DFT results

At the LDA level, LiBiSb7InTe14 [Pm] shows a theoretical band-gap energy of 0.0 eV.
At the PET-MAD-S 1.6+D3(BJ) (machine-learned potential) level, an atomically thin sheet of Hf2TiS6 [C2/m] (1L) shows a cleavage energy Ecl of 0.4 J/m2.
At the PET-OMAD-S (machine-learned potential) level, Sn3Si2CGe4 [Imm2] shows a V/N of 22 Å³ per atom.
According to HSE06, Cd2AsI [P3m1] has a theoretical band-gap energy of 0.5 eV.
At the SCAN level, a Sb substitutional on Si in Co2ZrSi2 [I4/mmm] (substituted fraction x = 1/10) shows a near-Fermi-level density of states (DOS, window half-width ≈ 0.4 eV) of 0.501 states/eV per atom.
At the LDA level, the (11-20) surface of hexagonal MnNiGe [P63/mmc] (4.1 Å film) (remark: doubtful: it includes the strain energy of another functional's geometry) shows a surface formation energy of 1.9 J/m2.
According to PBEsol, the (101) facet of VSb2 [I4/mcm] (8.4 Å thick film) has a surface formation energy of 0.9 J/m2.
At the HSE06@PBE level, Ba2ZrPbO6 [P4/mmm] shows a theoretical band-gap energy of 1.6 eV.
At the PBEsol level, VNbO5 [P2/m] shows a density ρ of 3.427 g cm⁻³, an average nearest-neighbor distance ⟨dNN⟩ of 1.764 Å, a unit-cell parameter b of 3.396 Å, a lattice angle β of the conventional cell of 91.48 ° and a mean V–neighbor distance (5 nearest neighbors) of 1.816 Å.
At the PET-OMAD-S (machine-learned potential) level, the (11-20) surface of GaBP2 [P3m1] (5.2 Å film) shows a surface formation energy of 0.8 J/m2.
According to PBEsol, the (10-10) facet of Cr3NiSb4 [P-3m1] (10.3 Å thick film) has a WF of 4.7 eV.
According to r2SCAN, the (11-20) facet of GaAl3O6 [R-3] (9.8 Å thick film) has a theoretical minimum direct band gap of 4.130 eV. In experiments on GaAl3O6 (alloy, R-3c), the band gap is 7.88 eV (film, XPS energy-loss onset).